## InB2N2P in P3m1, no. 156
r²SCAN+SOC results
mean atomic volume: 11 Å³ per atom

## rock-salt ScS in Fm-3m, +0.75% uniaxial strain along [110]
PET-MAD-S 1.6 (machine-learned potential) results
elastic strain energy: 0.412 meV atom⁻¹
σ (uniaxial, tension positive): 0.950 GPa

## NiSi3P4 in I-42m, no. 121, biaxial ε∥ = -1.5%, (001) plane
DFT (PBEsol) results
lattice parameter a: 5.085 Å
length of lattice vector c: 10.50 Å
crystallographic density Dx: 3.263 g/cm³
⟨dNN⟩: 2.180 Å
shortest Si–X distance (X in the first shell): 2.244 Å
distance from silicon to the furthest atom in its first coordination sphere: 2.267 Å
experiment: unstrained NiSi3P4 (I-42m): a = 5.16, c = 10.35 Å

## GaBPSb in P3m1, no. 156, biaxial ε∥ = +2%, (0001) plane
DFT (PBEsol) results
mean atomic volume: 20 Å³ per atom

## wurtzite BP in P63mc
PBEsol on HSE06 bands + spin-orbit coupling results
remark: doubtful
hole mobility within the (001) plane at 300 K: 2110 cm²/(V s)
μh (∥ c, 300 K): 1655 cm²/(V s)
hole mobility parallel to the applied stress at 300 K: 1655 cm²/(V s)
average hole mobility perpendicular to the stress at 300 K: 2110 cm²/(V s)
experiment: BP (F-43m): hole mobility = 70 cm²/(V s) (300 K); BP (adamantine, F-43m): hole mobility = 500 cm²/(V s) (300 K, Hall mobility); BP (sphalerite, low-temperature, F-43m): hole mobility = 70 cm²/(V s) (298 K)

## zinc-blende AlAs in F-43m
WC results
calculated E_gap: 1.3 eV
experiment: band gap = 2.15 eV (zinc blende, 300 K, indirect)

## wurtzite CdSe, at 4 GPa
DFT (PBEsol) results
compression modulus: 70 GPa
experiment: CdSe (P63mc) at ambient pressure: bulk modulus = 55 GPa

## ZnGeN2 in R-3m, no. 166
PET-MAD-S 1.6 (machine-learned potential) results
mean atomic volume: 9 Å³ per atom
experiment: ZnGeN2 (Pna21): volume = 11.40 Å³/atom (diffraction)